Simulation summary

Compound	Symmetry	Case	lab value	Method	Result
langasite-type Sr3Ga3NbSi2O14	-	temperature: 300, mass of: Sr, mass: 23.0	-	Boltzmann equation in the hybrid HSE06, with Sr's mass set to 23	off-diagonal share of the phonon thermal conductivity at 300 K in an HSE06 BTE calculation with the mass of one atomic species changed 30.71 %; HSE06-BTE ratio of four-phonon to total scattering for heat-conducting modes at T = 300 K, with the mass of one atomic species altered 17.3 %; κL-weighted median phonon MFP at 300 K (HSE06 BTE, one element's atomic mass modified) 7.8 nm; lattice thermal conductivity along the a axis at 300 K from the Boltzmann transport equation using HSE06, with the mass of one element altered 1.83 W m-1 K-1; HSE06 phonon thermal conductivity in the b direction at 300 K from Boltzmann transport theory with one element's mass artificially altered 1.83 W m-1 K-1; κ_lat,c (300 K, BTE, HSE06, mass substitution on one element) 2.40 W m-1 K-1
La2Sn5	Cmmm	-	-	Eliashberg theory (on r²SCAN's linear response, with PBEsol's spin-orbit correction)	linear specific heat coefficient γel (r2SCAN, incl. any SOC correction) 7.86 mJ/(mol K²); anisotropic Eliashberg Tc (r2SCAN, with any spin-orbit correction) 0.5 K; r2SCAN electron-phonon coupling constant λ including any spin-orbit correction 0.48; superconducting critical temperature Tc (isotropic Migdal–Eliashberg, r2SCAN, with any spin–orbit coupling correction) 0.4 K; clean-limit London penetration depth (r2SCAN, with any spin-orbit correction) 83 nm; coherence length ξ of the defect-free superconductor from r2SCAN, with any correction for spin-orbit interaction 1141 nm
Cu2ZrTe3(100) surface	C2/m	-	-	PBEsol	vacuum work function 4.47 eV
Li2Ni12P7	P-6	-	volume 12.07 Å³/atom (diffraction)	r²SCAN+rVV10	V/N 11.5 Å^3/atom
Tm(SeO3)F	P21/c	-	-	r²SCAN+rVV10	ρ_calc 6.84 g cm⁻³; energy above the convex hull of competing phases -12 meV per atom
BaCuSiTe3	Pc	-	-	r2SCAN	calculated smallest direct band-gap energy Eg,dir 1.83 eV
PdAsTe	P213	-	-	Ziman's formula (on r²SCAN's electron-phonon coupling, with PBEsol's spin-orbit correction)	r2SCAN phonon-limited temperature coefficient of resistivity α at 300 K with any correction for spin-orbit coupling 0.353 % per K
Sr2Mg16In	R3m	-	-	anisotropic Eliashberg theory in r²SCAN	anisotropic Eliashberg Tc (r2SCAN, with any spin-orbit correction) 0.0 K
Sr3MgPd	Cm	-	-	r2SCAN	V/N 38.8 Å^3/atom
Ba2AgInO4	P4/mmm	-	-	HSE06	calculated smallest direct band-gap energy Eg,dir 3.20 eV
HgInPSe	R3m	-	-	r²SCAN+rVV10	formation energy per atom -0.31 eV atom⁻¹
Zn3O(SO4)2	P21/m	-	-	HSE06	calculated band gap 5.63 eV
gamma-LiFeO2	-	-	-	r²SCAN+U	calculated smallest direct band-gap energy Eg,dir 2.58 eV
Zr2Zn2Al	I4/mmm	-	-	r2SCAN	spin polarization P of the electric current (P < 0 for minority spin) 0.00 %; minimum plasma frequency over all directions 2.66 eV; maximum plasma frequency over all directions 4.85 eV; bulk resistivity times mean free path, ρ0λ 13.8 10⁻¹⁶ Ω m²; best-axis ρλ product 10.5 10⁻¹⁶ Ω m²; resistivity times electron mean free path along the axis where the product is largest 37.0 10⁻¹⁶ Ω m²
ZrAs	Fm-3m	-	-	Meep, on r²SCAN	WGP ER (λ = 365 nm) 24.1 dB; transmittance of the wire-grid polariser at a wavelength of 365 nm 66 %
WZ InP	-	-	-	G0W0@r²SCAN (with r²SCAN's spin-orbit coupling added)	calculated minimum direct band gap (G0W0+SOC) 1.50 eV; calculated energy difference between the lowest direct and fundamental quasiparticle gaps (G₀W₀ including spin–orbit coupling) 0.00 eV
GaTaO4	Cmmm	NM calculation	-	r2SCAN	V/N 10.9 Å^3/atom
CdTi3N2	P63/mmc	-	-	r2SCAN	bulk modulus B0 166 GPa
Ag3AsS4	I-42m	-	-	r²SCAN+rVV10	calculated band gap 0.77 eV
Ba4Se3Br	I4/mmm	-	-	r²SCAN+rVV10	formation energy per atom -2.29 eV atom⁻¹
Zr2NbC3	Pnma	-	-	r2SCAN	shear modulus μ 192 GPa; Young's modulus 461 GPa
Ba3Fe2O6	P21/c	-	-	r²SCAN+U	maximum on-site magnetic moment 3.66 Bohr magnetons; magnetization 0.00 T; energy of the lowest non-ferromagnetic order relative to the ferromagnetic state -129 meV per magnetic atom
HfAg	P4/nmm	-	-	the Boltzmann equation for a metal (r²SCAN, scaled by Ziman's formula, with PBEsol's spin-orbit correction)	resistivity due to phonon scattering at 77 K, calculated with Ziman's formula 3.38 micro-ohm cm
C14 Laves phase NbFe2	P63/mmc	-	formation enthalpy -61.4 kJ/mol, or -0.212 eV/atom (C14)	r2SCAN	formation energy per atom -0.02 eV atom⁻¹